ZnTe₂O₅ in Pbcn
functional: GGA-PBEsol
remark: doubtful
conduction-band effective mass: 1.30 m_0

wurtzite SiGe in P6₃mc, -1.2% uniaxial strain parallel to [11-20]
functional: LDA
lowest zone-center optical phonon frequency (negative if imaginary): 71.68 cm⁻¹

ZnTe in F-43m, ε_biax = +2% in the (111) plane
functional: PET-OMat-S+D3(BJ) (machine-learned potential)
average volume per atom: 28.9 Å3/atom
measured: unstrained ZnTe (F-43m): volume 28.22 Å³/atom (diffraction)

HgZnSTe in Pmm2, ε_biax = +1.6% in the (001) plane
functional: GGA-PBE
ΔE vs. the undeformed cell: 2.174 meV atom⁻¹
direction-averaged in-plane stress σ_ip (positive for tension): 0.809 GPa

Mo₄SSe₇ in Pm, +2.4% axial strain along [100] at fixed cross-section
functional: GFN1-xTB (tight binding)
remark: doubtful: it relaxed to a cell whose proportions differ from the given one's by over 8%
conduction-band effective mass: 0.96 m_0

B-Ta2O5 in C2/c, +1.5% biaxial strain in the (010) plane
functional: GGA-PBEsol
direction-averaged hole mass m_h (harmonic mean): 2.731 m_0
ΔE vs. the undeformed cell: 3.959 meV atom⁻¹
direction-averaged in-plane stress σ_ip (positive for tension): 3.949 GPa

Ca₃Cd₈ in Im-3m
functional: MACE-MPA-0 (machine-learned potential)
Hill shear modulus: 15.71 GPa
VRH Young's modulus: 41.39 GPa
C11: 50.27 GPa
C12: 31.62 GPa
C44: 22.28 GPa
Poisson's ratio (Hill): 0.318

fluorite HfH2 in Fm-3m
functional: PW91
⟨v_F⟩: 2.801 10⁵ m/s

YSb in Fm-3m, on the lattice of YAs
functional: GGA-PBEsol
C44: 18.35 GPa

VSe2, sheet
functional: GGA-PBE
work function: 5.00 eV

C2/c FeSiO₃ clinopyroxene, ferromagnetic (001) sheets with alternating magnetization
functional: GGA-PBEsol
average volume per atom: 11.0 Å3/atom
measured: FeSiO3 (Pbca): volume 10.94 Å³/atom (297 K, diffraction)

YSc4InN6 in Cm
functional: r²SCAN
average volume per atom: 12.2 Å3/atom

AlB2-type ScB₂
functional: LDA
D(E) averaged from about 0.2 eV below to about 0.2 eV above E_F: 0.302 states/eV per atom
⟨v_F⟩: 6.070 10⁵ m/s

BaTiO3 in Amm2, -1.2% biaxial strain in the (100) plane
functional: r²SCAN
ΔE vs. the undeformed cell: 2.404 meV atom⁻¹
direction-averaged in-plane stress σ_ip (positive for tension): -2.146 GPa

ZrTi₄N₅ in R-3m
functional: PET-OMAD-S (machine-learned potential)
lowest zone-center optical phonon frequency (negative if imaginary): 125.4 cm⁻¹

CrOBr, sheet, -3% biaxial strain in its plane
functional: optB86b-vdW
ionization potential: 4.98 eV

Mg4HfTiO8 in P2221, +2.4% biaxial strain in the (001) plane
functional: r²SCAN
calculated bandgap: 4.05 eV

AuIn₂Sn₂ in I4/mmm
functional: GGA-PBEsol
D(E) averaged from about 0.2 eV below to about 0.2 eV above E_F: 0.424 states/eV per atom

Ag2AlGaS4 in I-4
functional: PET-MAD-S 1.6 (machine-learned potential)
average volume per atom: 21.4 Å3/atom

Ag₇Cd in Cmmm, +2% (010) biaxial strain, out-of-plane dimension fixed
functional: PET-OMat-S (machine-learned potential)
ΔE vs. the undeformed cell: 7.674 meV atom⁻¹
direction-averaged in-plane stress σ_ip (positive for tension): 3.091 GPa

SnPt₂S₂Te₃Se, 2D sheet, uniaxial Δa/a_0 = -1.2%, with a the shortest lattice vector
functional: PBE0@PBE
remark: doubtful
ionization potential: 5.99 eV

In₃AlP₄ in R3m
functional: GGA-PBEsol
calculated bandgap: 0.99 eV
measured: In3AlP4 (alloy, P63mc): band gap 2.05 eV (nanostructure, 300 K, cathodoluminescence)

BiVO₄ in Cmmm
functional: SevenNet-l3i5 (machine-learned potential)
incompressibility: 149 GPa
measured: BiVO4 (C2/c): bulk modulus 150 GPa

BiAlO3 in R32, on the lattice of InAlO3
functional: GGA-PBE
nearest-neighbor distance averaged over all atoms: 1.937 angstrom
average Bi-site bond length (6 nearest neighbors): 2.319 angstrom